| Formula | Space group | experimental value | Theory | V/N [Å³/atom] |
|---|---|---|---|---|
| monoclinic B<sub>8</sub>P<sub>3</sub>N<sub>5</sub> | Cm | - | DFT-PBEsol | 7.9 |
| hexagonal Pt<sub>4</sub>FeY | P-6m2 | - | DFT-PBEsol | 17.2 |
| monoclinic HfSiO<sub>4</sub> | P2<sub>1</sub>/c | HfSiO4 (I41/amd): volume 10.73 Å³/atom (diffraction) | MACE-MPA-0 (machine-learned potential) | 10.1 |
| MgHg2 | I4/mmm | volume 21.60 Å³/atom (diffraction) | DFT-PBE | 22.8 |